Within HSE06, beta-Ga2O3 in C2/m (+3% biaxial strain in the (010) plane, other dimensions held) is found to have a calculated direct band gap of 3.657 eV. As measured, unstrained Ga2O3 (β, C2/m) has a smallest direct gap of 4.9 eV (ARPES).

Within HSE06, AlAsLaP in P-4m2 is found to have a calculated direct band gap of 0.424 eV.

Pb₄SnTe₅ in Immm was studied in HSE06, where its calculated direct band gap equals 0.893 eV. Experiment gives Pb0.8Sn0.2Te (alloy, Fm-3m) a band gap of 0.21 eV (300 K, p-type, electrolyte contact, near-surface region, capacitance-voltage extrapolation).

SrZnO2 in R-3m (-2% biaxial strain in the (10-10) plane) was studied in r2SCAN+D4, where its calculated direct band gap equals 3.528 eV. Experimentally, SrZnO2 (Pnma) has a band gap of 3.95 eV (nanostructure, optical absorption edge).

Within HSE06, LiYPdGe in F-43m is found to have a calculated direct band gap of 1.097 eV.

Within HSE06, zinc(II) oxide in R3m is found to have a calculated direct band gap of 2.452 eV. When ZnO (P63mc) is measured, the band gap is 3.37 eV (300 K).

Within HSE06, ordered AlP₀.₄As₀.₄Sb₀.₂ in R3m (at p = 3 GPa) is found to have a calculated direct band gap of 1.612 eV.

Within GW (G₀W₀@HSE06), pyrite-type magnesium peroxide (-2% biaxial strain parallel to (001)) is found to have a calculated direct band gap of 8.625 eV. Experiment gives MgO2 (Pa-3) an optical gap of 4.41 eV (nanostructure, UV-Vis absorption).

Within M11, BaO₈P₂Zr in C2/m (constrained to the BaGeP₂O₈ lattice) is found to have a calculated direct band gap of 11.86 eV.

1T-tin(IV) selenide in P-3m1 (at p = 2 GPa) was studied in HSE06+D3(BJ), where its calculated direct band gap equals 1.779 eV. In experiments on SnSe2 (CdI2 type (C6), P-3m1) at ambient pressure, the smallest direct gap is 1.62 eV (direct transition, optical absorption).

magnesium pyrovanadate in C2/m was studied in PBEsol, where its calculated direct band gap equals 2.626 eV.

ordered Al₀.₅In₀.₅P₀.₂₅As₀.₂₅Sb₀.₅ in Fmm2 (ε_[100] = -1%, uniaxial) was studied in LDA (remark: doubtful: the gap is so narrow that the bands may be crossed or inverted), where its calculated direct band gap equals 0.071 eV.